First-principles data

Within r2SCANh, Ga$_3$BN$_4$ in Cm, monoclinic is found to have a calculated VBM–CBM gap of 3.57 eV. Within r²SCAN, Fe7Al in Im-3m is found to have a volume per atom of 11.9 Å^3/atom. Within AMSET without the carriers' screening of phonons (r2SCAN's bands fitted to HSE06's, with spin-orbit coupling), Zn$_3$In$_2$Te$_6$ in C2, monoclinic (temperature: 900, bands: hse06, carriers: holes, doping: 19) is found to have a hole mobility at 900 K (AMSET) of 17 cm² V⁻¹ s⁻¹, an AMSET hole mobility along the second-best axis at 900 K of 17 cm² V⁻¹ s⁻¹, a polar optical phonon (POP) fraction of intrinsic hole scattering at 900 K of 91 %, a polar optical phonon scattering rate of holes in the pure crystal at 900 K of 148.5 per ps, an AMSET carrier mobility at a p-type doping level of 10¹⁹ cm⁻³ and T = 900 K of 15 cm² V⁻¹ s⁻¹ and a σ (p = 10¹⁹ cm⁻³, 900 K, AMSET) of 24 S/cm. Within r²SCAN, Tb$_2$Cu$_2$Cd in Cmmm, orthorhombic (remark: 4f moments left out) is found to have a total magnetic moment per atom of 0.00 μB/atom. Er$_2$SnC in P6$_3$/mmc, hexagonal was studied in r²SCAN, where its modulus of rigidity equals 59.6 GPa and its tensile modulus equals 146 GPa. Within r2SCAN+U, Ba$_4$Cu$_2$Sc$_2$O$_9$ in Fmmm, orthorhombic is found to have a Λ$_{50}$ (r2SCAN+U phonon BTE, 300 K) of 16.8 nm, a four-phonon scattering fraction for heat-carrying modes at 300 K from the Boltzmann transport equation with r2SCAN+U of 9.8 % and a κ$_L$/κ$_L$,bulk for 50 nm grains at 300 K (r2SCAN+U) of 71.8 %. Within r²SCAN, the (101) surface of Mn3Al2B2 in Cmmm is found to have an electron work function of 4.65 eV. Cu$_2$HgSiTe$_2$Se$_2$ in Fmm2, orthorhombic was studied in HSE06, where its calculated E$_g$ (direct) equals 0.86 eV and its bandgap calculated with spin–orbit coupling (SOC) equals 0.59 eV. Within vdW-DF3-opt2, CsAuCd$_2$ in R3m, rhombohedral is found to have a volume per atom of 33.4 Å^3/atom. CPrRu₂Si in Cmcm was studied in r²SCAN, where its bulk elastic modulus equals 184 GPa. V$_3$PN in Cmcm, orthorhombic was studied in PBEsol, where its ρ(300 K) equals 70.8 μΩ-cm. When it is measured, the resistivity is 340 μΩ cm (polycrystal, 300 K, DC four-probe). Within r2SCAN+U, Mn$_3$Cr$_2$Si$_3$O$_{12}$ garnet is found to have a ΔE$_f$ of -2.63 eV/atom. Hf$_4$AlC$_3$ in P6$_3$/mmc, hexagonal was studied in r2SCAN, from the Fermi surface, where its average Drude plasma frequency equals 3.37 eV. Within r2SCAN with the coupling to phonons, CaPd$_3$Si$_2$ in C2/m, monoclinic is found to have a linear specific heat coefficient at the r2SCAN level of 7.27 mJ/(mol K²). Within r²SCAN, a (310) slab of MgZr$_2$Ga$_2$ in P4/mbm, tetragonal is found to have a surface formation energy of 1.67 J/m2. Within r²SCAN, SnWO$_4$ in Pna2$_1$, orthorhombic is found to have an electronic dielectric constant of 6.38, a minimum optical vibrational frequency of 17 1/cm and a maximum phonon frequency ω$_{max}$ at Γ (with NAC) of 974 1/cm.